LDA gives Ba4SbI5 (space group C2/m) a calculated smallest direct gap of 1.348 eV.
HISS gives CaC4O4 (space group I4_1/amd) a calculated smallest direct gap of 6.367 eV.
HSE06 predicts that the (11-20) facet of AcCsS2 (space group R3m) (film 4.4 angstroms in thickness) has a calculated smallest direct gap of 3.343 eV.
HSE06 predicts that PbCd2STe2 (space group P3m1) has a calculated smallest direct gap of 2.059 eV.
PBEsol predicts that the (010) surface of BaAuSbTe3 (space group P21/m) (8.9 Å film) has a calculated smallest direct gap of 0.785 eV.
PBEsol gives the (100) facet of Ag2B2SSe3 (space group C2) (film 4.5 angstroms in thickness) a calculated smallest direct gap of 0.976 eV.
sX-LDA predicts that the (10-11) surface of CdO (space group P63/mmc) (8.2 Å film) has a calculated smallest direct gap of 1.515 eV. When bulk CdO (rocksalt, Fm-3m) is measured, the smallest direct gap is 2.3 eV (optical band gap).
HSE12 gives the (100) surface of BeZn2Te3 (space group Imm2) (6.3 Å film) a calculated smallest direct gap of 2.899 eV.
HSE06 predicts that the (11-20) surface of CsKZn2As2 (space group P-3m1) (10.5 Å film) has a calculated smallest direct gap of 1.557 eV.
HSE12 predicts that the (010) facet of CsGeTaS5 (space group P-1) (film 13.2 angstroms in thickness) has a calculated smallest direct gap of 2.398 eV.
HSE06 predicts that a slab cut parallel to the (100) plane of CdBa2B2O6 (around 8 angstroms thick, outermost barium swapped out for strontium) has a calculated smallest direct gap of 4.213 eV.
HSE06 gives the (001) facet of WYN3 (space group C2/c) (film 11.6 angstroms in thickness) a calculated smallest direct gap of 2.655 eV.
r2SCAN predicts that a two-dimensional structure of RhTeBr (space group P3m1) (layer count 1) has a calculated smallest direct gap of 1.890 eV.
HSE06 gives the (110) facet of CaSiN2 (space group I-42d) (film 9.2 angstroms in thickness) a calculated smallest direct gap of 3.874 eV. Experiment gives bulk CaSiN2 (orthorhombic, Pbca) an optical gap of 4.16 eV (powder, diffuse reflection spectrum).
HSE06 predicts that the (001) facet of ullmannite-type BiIrTe (film 13.0 angstroms in thickness) has a calculated smallest direct gap of 0.711 eV.
HSE06 gives the (100) facet of Al2In3AsSb4 (space group C2) (film 19.8 angstroms in thickness) a calculated smallest direct gap of 1.304 eV.
HSE06 gives the (100) facet of Hg2Cd3S3Se2 (space group C2) (film 4.7 angstroms in thickness) a calculated smallest direct gap of 3.175 eV.
r2SCAN predicts that a two-dimensional structure of CdSrAsI (space group R-3m) (2-layer-thick film) has a calculated smallest direct gap of 1.069 eV.
PBEsol gives the (010) facet of LiCNS (space group Pnma) (film 5.4 angstroms in thickness) (remark: doubtful: the cells may differ in a second way, such as a distortion that only some of them made, so their differences needn't come from the stated change) a calculated smallest direct gap of 3.740 eV.
PBEsol predicts that the (100) facet of Cu2MgSiS4 (space group I-42m) (film 5.4 angstroms in thickness) has a calculated smallest direct gap of 1.216 eV. In experiments on bulk Cu2MgSiS4 (Pmn21), the band gap is 3.2 eV (powder, UV/Vis/NIR diffuse reflectance).
LDA predicts that the (010) facet of Al2GaSb3 (space group Cc) (film 6.5 angstroms in thickness) (remark: doubtful: the gap is so narrow that the bands may be crossed or inverted) has a calculated smallest direct gap of 0.263 eV.
HSE06 gives Ge8S3Se3Te2 (space group Cm) a calculated smallest direct gap of 1.493 eV.
HSE06 gives the (11-20) facet of Al2ScYN4 (space group R3m) (film 7.8 angstroms in thickness) a calculated smallest direct gap of 2.126 eV.
HSE06 predicts that the (100) facet of ThAsS (space group P4/nmm) (film 7.9 angstroms in thickness) has a calculated smallest direct gap of 1.143 eV.